## cubic TiSrO₃ (space group #221), +2.4% (110) biaxial strain
MS2 results
strain energy E_s: 14.81 meV per atom
average in-plane stress (tensile positive): 8.372 GPa

## Hf4VN3 (space group P63/mmc), on the lattice of Hf4AlN3
PBEsol results
density of states N(E) averaged over approximately E_F ± 0.4 eV: 0.544 states/eV per atom
spin polarization near the Fermi level: 21.58 %
maximum local spin moment: 1.263 Bohr magnetons

## NbTa₂C₃ (space group #71), using the Ta₂VC₃ cell parameters
PBEsol results
mean nearest-neighbour (NN) spacing: 2.170 Å
average distance from the Nb site to its 6 nearest neighbors: 2.186 Å

## Cu₂LaSi₂ (space group #139)
r2SCAN results
atomic volume: 17.0 Å³ per atom

## Cd₂MgTe₃ (space group #186)
PBE results
theoretical E_g (direct): 1.017 eV

## wilkmanite (Ni3Se4) (space group C2/m)
PBE results
atomic volume: 17.1 Å³ per atom
observed: volume 16.79 Å³/atom (diffraction)

## PtWSi (space group #38)
r2SCAN results
remark: doubtful: it includes the strain energy of another functional's geometry
formation enthalpy: 0.04 eV per atom

## TiCl₄ (space group #15)
PET-OMat-S+D3(BJ) (machine-learned potential) results
atomic volume: 24.7 Å³ per atom
observed: TiCl4 (P21/c): volume 29.62 Å³/atom (150 K, diffraction)

## Zn₂MgO₃ (space group #156)
PBE results
formation enthalpy: -1.82 eV per atom

## Pb₆S₃SeTe₂ (space group #12)
rev-vdW-DF2 results
remark: doubtful
directionally averaged hole effective mass (harmonic mean): 0.126 mₑ

## LaSi₂NbO₈ (space group #119)
PBE results
ε(0): 20.3

## CaF2-type CoSi₂, at p = 4 GPa
PBE results
density of states N(E) averaged over approximately E_F ± 0.2 eV: 0.332 states/eV per atom
average v_F: 7.611 10⁵ m/s

## ZnMg₅O₆ (space group #12)
PET-MAD-S 1.6 (machine-learned potential) results
atomic volume: 9.3 Å³ per atom

## WNb₄CN₄ (space group #160)
PBE results
atomic volume: 10.8 Å³ per atom

## Zn₄CuMn₃ (space group #65)
PET-OMat-S (machine-learned potential) results
formation enthalpy: 0.00 eV per atom

## PbB₂CGe (space group #46), at p = 9 GPa
PBE results
density of states N(E) averaged over approximately E_F ± 0.2 eV: 0.152 states/eV per atom

## TiZrSr₂O₆ (space group #99)
PBEsol results
theoretical E_g (direct): 2.289 eV

## ZrN (space group #194), -3% [11̄00] uniaxial strain
PW91 results
wavenumber of the lowest-lying optical phonon at the Brillouin zone centre (negative if imaginary): 169.9 cm⁻¹

## AlGaCu₂O₄ (space group #12)
LDA results
atomic volume: 10.2 Å³ per atom

## Co4InAlB4 (space group Cmmm)
PET-OMat-S (machine-learned potential) results
remark: without LO-TO splitting
highest phonon wavenumber at q = 0 (without LO–TO splitting): 930 cm⁻¹

## GeSi7C7Sn (space group P3m1)
MACE-MPA-0 (machine-learned potential) results
formation enthalpy: 0.05 eV per atom

## Zn₆K₂O₇ (space group #136), -1.5% (100) biaxial strain
HSE06 results
theoretical E_g (direct): 2.497 eV

## ordered Ge₀.₅Sn₀.₅O (space group #11), using the CdSnO₂ cell parameters
HSE06@PBE results
theoretical E_g (direct): 1.656 eV

## IrCoRu₂Si₈ (space group #160), at p = 6 GPa
PBEsol results
density of states N(E) averaged over approximately E_F ± 0.4 eV: 0.391 states/eV per atom

## Ga₂InAlO₆ (space group #164), -1% (0001) biaxial strain
PBEsol+D3 results
m_e*: 0.24 mₑ

## SnTiS₂Se₂ (space group #8), -3.6% [100] uniaxial strain
PBE results
theoretical bandgap energy: 0.00 eV

## rock salt CrN (space group #225)
PBEsol results
remark: not the ground state
Θ_D (elastic): 639.6 K

## Zn₃CS (space group #47)
MACE-MPA-0 (machine-learned potential) results
remark: doubtful: it relaxed to a cell whose proportions differ from the given one's by over 8%
formation enthalpy: 0.25 eV per atom

## HfZr2S6, sheet, +3% uniaxial strain in its plane, at right angles to a shortest lattice vector
LDA results
IP: 6.51 eV

## BaSb₂O₆ (space group #162)
CHGNet 0.3.0 (machine-learned potential) results
remark: without LO-TO splitting
highest phonon wavenumber at q = 0 (without LO–TO splitting): 552 cm⁻¹

## NbZrCrN3 (space group P3m1)
PBE results
net spin moment: 0.00 μ_B/atom

## HfTiGe2O8 (space group I-4)
PBEsol results
ρ: 7.052 g/cm3
mean nearest-neighbour (NN) spacing: 1.828 Å
a: 4.773 Å
c: 10.33 Å
average distance from the Ti site to its 8 nearest neighbors: 2.109 Å